BaY2ZnO5 (Pnma): theory against experiment

Volume
- calculated, r²SCAN+rVV10: 13.68 Å³/atom
- calculated, DFT (PBE): 14.14 Å³/atom
- calculated, r²SCAN+D3: 13.69 Å³/atom
- calculated, DFT (LDA): 13.14 Å³/atom
- calculated, DFT (r2SCAN): 13.83 Å³/atom
- calculated, hybrid DFT (HSE06): 13.78 Å³/atom
- calculated, B3LYP: 14.24 Å³/atom
- calculated, DFT (PBEsol): 13.55 Å³/atom
- calculated, r²SCANh: 13.75 Å³/atom
- calculated, PBE0: 13.78 Å³/atom
- calculated, HSE06+D3: 13.38 Å³/atom
- calculated, r²SCAN0: 13.65 Å³/atom
- calculated, r²SCAN+D4: 13.73 Å³/atom
- calculated, RPBE: 14.57 Å³/atom
- experiment: 13.81 Å³/atom (diffraction)

Static dielectric constant
- calculated, DFT (LDA): 19.3
- calculated, DFT (PBEsol): 21
- calculated, r²SCAN0: 17.8
- calculated, HSEsol: 18.7
- calculated, DFT (PBE): 23.5
- calculated, r²SCAN+D4: 18.9
- calculated, hybrid DFT (HSE06): 20.3
- calculated, DFT (r2SCAN): 19.3
- calculated, BLYP: 25.8
- calculated, PBE+D3: 21.2
- calculated, PBE0: 19.9
- calculated, r²SCAN+D3: 18.6
- calculated, RPBE: 26.9
- calculated, B3LYP: 21.8
- experiment: 15.4 (ceramic, at 10 GHz)